DFT results

With AM05, we obtain for LiPdGa2 (space group Fm-3m) (+2.4% biaxial strain in the (001) plane) a lowest optical phonon at the zone centre (negative if imaginary) of 135.4 cm⁻¹.
Calculations on vacancy-ordered double perovskite cesium hexachloroplumbate(IV) (space group Fm-3m, no. 225) (1.5 GPa) with PW91 yield a calculated band gap of 1.19 eV.
With r2SCAN, we obtain for LiAg3Pd2H4 (space group Amm2, no. 38) (uniaxial strain ε = -1% along [100]) a longest distance from Pd to its first shell of neighbours of 1.703 Å.
With rev-vdW-DF2, we obtain for SnCdSeTe (space group R3m) a density of states within about 0.2 eV of the Fermi level of 0.161 states/eV per atom and a mean Fermi velocity of 4.967 10⁵ m/s.
With GLLB-SC, we obtain for ordered ZnS0.5Se0.5 (space group P3m1, no. 156) ((0001)-plane biaxial strain: -1.5%) a calculated band gap of 2.88 eV.
Calculations on SrCaSi (space group Pnma, no. 62) ((001)-plane biaxial strain: +2%) with r2SCAN yield a longest distance from Sr to its first shell of neighbours of 3.863 Å and a strain normal to the (001) plane of -1.610 %.
Calculations on ordered Mg0.5Zn0.5O (space group P3m1, no. 156) (uniaxial strain ε = +1% along [0001]) with PBE yield a volume of 12.4 Å³ per atom.
Calculations on TiSi (space group Cmmm) (at 5 GPa) with PET-OMat-S (machine-learned potential) yield a lowest optical phonon at the zone centre (negative if imaginary) of 172.8 cm⁻¹.
Calculations on ordered PbZr0.5Ti0.5O3 (space group P4mm, no. 99) ((100)-plane biaxial strain: -3%) with rev-vdW-DF2 yield a volume of 13.4 Å³ per atom.
Calculations on BaFe2P2Br2 (space group C2/m) with PBEsol yield a volume of 21.8 Å³ per atom.
Calculations on Ca3Mn2O7 (space group Cmc21) (-1.5% uniaxial strain along [001]) with PBEsol (remark: doubtful) yield a hole mass (harmonic mean over directions) of 2.856 m_e.
Calculations on Cu3SSe2 (space group Cmcm, no. 63) with r2SCAN yield an energy of formation of -0.25 eV per atom.
Calculations on Zn6SeTe5 (space group Cm, no. 8) with PET-MAD-S 1.6 (machine-learned potential) yield a lowest optical phonon at the zone centre (negative if imaginary) of 46.14 cm⁻¹.
Calculations on ordered Cd0.5Zn0.5Te (space group I-42d, no. 122) with PBE (remark: doubtful: the cell may not be fully relaxed) yield a volume of 32.8 Å³ per atom.
Calculations on cubic perovskite STO (uniaxial strain ε = +2% along [001]) with PBE yield a calculated band gap of 1.78 eV. As measured, unstrained SrTiO3 (Pm-3m) has a band gap of 3.2 eV (298 K).
With PBEsol, we obtain for ordered AlAs0.8Sb0.2 (space group R3m, no. 160) (under uniaxial strain of +1.6% in the [0001] direction, other dimensions fixed) a calculated smallest direct gap of 0.573 eV.
Calculations on InAl2As3 (space group P3m1, no. 156) ((0001)-plane biaxial strain: -3%) with r2SCAN yield an energy relative to the unstrained cell of 22.33 meV/atom and a mean in-plane stress, positive in tension of -5.030 GPa.
Calculations on tetrataenite (NiFe) with LDA yield a volume of 10.5 Å³ per atom. When NiFe (P4/mmm) is measured, the volume is 11.49 Å³/atom (diffraction).
Calculations on rock-salt scandium nitride with PBEsol yield a density of states within about 0.2 eV of the Fermi level of 0.031 states/eV per atom.
Calculations on PbSi2N4 (space group P21/m, no. 11) with PBEsol yield a volume of 13.0 Å³ per atom.
With LDA, we obtain for AgAsSe2 (space group P4/mmm) a density of states within about 0.2 eV of the Fermi level of 0.447 states/eV per atom.
With MS2, we obtain for Ti2TaMoSi4 (space group Pmm2, no. 25) a volume of 14.8 Å³ per atom.
Calculations on CoPtSi2 (space group Pmn21, no. 31) with PBE yield a density of states within about 0.2 eV of the Fermi level of 0.216 states/eV per atom.
With EAM (force field), we obtain for TiWCo4 (space group F-43m, no. 216) a volume of 12.9 Å³ per atom.